DFT results

* monoclinic InGaAlN3 in #8: SCAN CBM effective mass 0.18 mₑ
* B2 YAg: PET-OMat-S (machine-learned potential) G_VRH 27.96 GPa, modulus of elasticity (Hill average) 73.20 GPa, stiffness matrix element C11 96.31 GPa, stiffness matrix element C12 47.71 GPa, stiffness matrix element C44 30.70 GPa, Poisson's ratio (Voigt–Reuss–Hill average) 0.309; vs observed: C11 102.4 GPa (300 K, experiment quoted from Morris et al. 2004), C12 54 GPa (300 K, experiment quoted from Morris et al. 2004), C44 37.2 GPa (300 K, experiment quoted from Morris et al. 2004)
* monoclinic Pb3Sn2TiO9 in #6, (001) plane strained biaxially by +1.6%: AM05 hole conductivity effective mass (directional harmonic mean) 0.807 mₑ
* orthorhombic In3AlSb3As in #47: SevenNet-0 (machine-learned potential) volume per atom 26.5 Å^3/atom